DFT results

crystal; space group; system; functional; remark; result; measured
MnFePtNi; No. 47; -; GGA-PBEsol; doubtful: it includes the strain energy of another functional's geometry; heat of formation -0.09 eV atom⁻¹; -
cinnabar-type mercury(II) telluride; -; biaxial ε∥ = +2.25%, (0001) plane; PBE+D3; -; volume per atom 31.1 A^3/atom; unstrained HgTe (F-43m): volume = 33.50 Å³/atom (diffraction)
SnSiGe2; No. 42; biaxial ε∥ = +2%, (001) plane; GGA-PBEsol; -; "a-axis lattice constant 4.210 Å; b 10.08 Å; unit cell dimension c 10.09 Å; mass density 4.528 g/cm3; average nearest-neighbour interatomic distance 2.473 Å; d_min(Si–first shell) 2.437 Å"; -
In2Ga3N2As3; No. 44; uniaxial strain ∥ [100]: +0.5%; GGA-PBE; -; "longest center-to-vertex distance in the As coordination polyhedron 2.606 Å; avg. transverse strain εT -0.142 %"; -